Calculated properties

compound  symmetry  lab value  functional  remark  magnetic moment [Bohr magnetons per atom]
Ni2MnIn  Fm-3m, No. 225  saturation moment per atom = 1.1 μB  HSEsol  -  1.5
filled skutterudite CeFe4P12  Im-3  -  MS2  -  0.0
Li3NiCoMnO6  C2, No. 5  -  r2SCAN+D4  in its own antiferromagnetic order  0.0
szomolnokite (FeSO4·H2O)  -  -  LDA  in its own antiferromagnetic order  0.0
orthorhombic iron ditelluride  -  -  PBE+U  in its own antiferromagnetic order  0.0
honeycomb lithium iridate  -  -  HSE  -  0.2
schafarzikite (FeSb2O4)  -  -  RPBE  in its own antiferromagnetic order  0.0
Ba2NiWO6  Fm-3m  -  revPBE  in its own antiferromagnetic order  0.0
orthoferrite SmFeO3  Pnma, No. 62  saturation moment per atom = 0.0082 μB (orthoferrite, in a saturating field, weak ferromagnetic moment of canted antiferromagnet)  revPBE  in its own antiferromagnetic order; 4f moments left out  0.0
NbCo3  P63mc  NbCo3 (C15, Fd-3m): saturation moment per atom = 0.128 μB  r2SCAN0  -  1.5
Cr3B4  Immm, No. 71  -  revPBE  -  0.0
A15 triniobium aluminide  Pm-3n, No. 223  -  GGA-PBEsol  -  0.0
kagome metal CsTi3Bi5  -  -  r2SCAN+D3  -  0.0
NaV2O5  Pmmn, No. 59  -  revPBE+D3  in its own antiferromagnetic order  0.0
dicobalt boride  I4/mcm, No. 140  saturation moment per atom = 0.5222 μB (single crystal, easy-axis spontaneous magnetization from Arrott-Belov plots)  optB88-vdW  -  0.7
pyrite iron(II) disulfide  -  -  HSE  -  0.0
perovskite potassium cobalt fluoride  -  -  r2SCAN+U  in its own antiferromagnetic order  0.0
Sr-122  I4/mmm, No. 139  -  optB86b-vdW  in its own antiferromagnetic order  0.0
iron oxychloride  Pmmn, No. 59  -  HSEsol  in its own antiferromagnetic order  0.0
La4Ni3O10  Cmce  -  revPBE  in its own antiferromagnetic order  0.0
K3Mo10O30  C2/m  -  revTPSS  -  0.0
CeSn3  Pm-3m, No. 221  -  revPBE  in its own antiferromagnetic order  0.0
Eu2ZnGe2OS6  P-421m  -  vdW-DF2  in its own antiferromagnetic order  0.0
Ba2CoWO6  Fm-3m, No. 225  saturation moment per atom = 0.21 μB (in a saturating field, 1.6 K, pulsed-field magnetization)  revPBE  in its own antiferromagnetic order  0.0